First-principles data

| Formula | Symmetry | Case | Functional | Result | experiment |
|---|---|---|---|---|---|
| In4AlN4Sb | R3m | - | r2SCAN+rVV10 | unit-cell edge length a 3.371 Å; c 52.88 Å; theoretical density 6.355 g/cm³; average distance from each atom to its closest neighbor 2.142 Å | - |
| AlIn2N4Sc | P4/mmm | - | r2SCAN meta-GGA | unit-cell edge length a 4.505 Å; c 4.523 Å; theoretical density 6.469 g/cm³; average distance from each atom to its closest neighbor 2.253 Å | - |
| NiS6Ti3 | R-3 | - | r2SCAN meta-GGA | unit-cell edge length a 5.884 Å; c 16.93 Å; theoretical density 3.874 g/cm³; average distance from each atom to its closest neighbor 2.388 Å; shortest Ni–neighbor distance in the first coordination shell 2.376 Å; largest Ni–ligand distance in the first coordination shell 2.376 Å | a = 5.88, c = 16.98 Å (diffraction) |
| C10H8FNO2S | P-1 | - | HSE06+D3 | unit-cell edge length a 7.230 Å; length of lattice vector b 8.435 Å; c 8.571 Å; theoretical density 1.566 g/cm³; average distance from each atom to its closest neighbor 1.173 Å | - |
| α-titanium | - | - | r2SCAN meta-GGA | unit-cell edge length a 2.935 Å; c 4.641 Å; theoretical density 4.593 g/cm³; average distance from each atom to its closest neighbor 2.873 Å; shortest Ti–neighbor distance in the first coordination shell 2.873 Å; largest Ti–ligand distance in the first coordination shell 2.935 Å | a = 2.95, c = 4.71 Å (hcp), density = 4.5 g/cm³ (wire) |
| Al10MoNb2Pt2W | Fmm2 | pressurized to 5 GPa | r2SCAN meta-GGA | unit-cell edge length a 7.345 Å; length of lattice vector b 7.491 Å; c 17.25 Å; theoretical density 7.877 g/cm³; average distance from each atom to its closest neighbor 2.629 Å | - |
| GaInN2 | R3m | - | r2SCAN meta-GGA | unit-cell edge length a 3.360 Å; c 16.59 Å; theoretical density 6.531 g/cm³; average distance from each atom to its closest neighbor 1.997 Å; shortest Ga–neighbor distance in the first coordination shell 1.923 Å; largest Ga–ligand distance in the first coordination shell 2.030 Å | - |
| NbO8Ru3 | C2/m | pressurized to 5 GPa | r2SCAN meta-GGA | unit-cell edge length a 9.141 Å; length of lattice vector b 6.097 Å; c 4.587 Å; theoretical density 6.810 g/cm³; average distance from each atom to its closest neighbor 1.953 Å; shortest Nb–neighbor distance in the first coordination shell 1.970 Å | - |
| As7Ga6In | R3m | - | HSE06 hybrid DFT | unit-cell edge length a 4.052 Å; c 69.63 Å; theoretical density 5.321 g/cm³; average distance from each atom to its closest neighbor 2.465 Å; shortest As–neighbor distance in the first coordination shell 2.445 Å; largest As–ligand distance in the first coordination shell 2.632 Å | - |
| F6K2LaNa | I4/m | biaxial ε_∥ = -1.5%, (001) plane | HSE06 hybrid DFT | unit-cell edge length a 6.205 Å; c 9.244 Å; theoretical density 3.305 g/cm³; average distance from each atom to its closest neighbor 2.390 Å; shortest K–neighbor distance in the first coordination shell 2.765 Å; largest K–ligand distance in the first coordination shell 2.765 Å | - |
| C5H5FIN | P21/m | pressurized to 1.5 GPa | HSE06+D3 | unit-cell edge length a 6.620 Å; length of lattice vector b 5.965 Å; c 8.275 Å; theoretical density 2.341 g/cm³; average distance from each atom to its closest neighbor 1.207 Å; shortest C–neighbor distance in the first coordination shell 1.077 Å | - |
| CdTe3Zn2 | P3m1 | - | GGA-PBEsol | unit-cell edge length a 4.384 Å; c 21.63 Å; theoretical density 5.774 g/cm³; average distance from each atom to its closest neighbor 2.666 Å | - |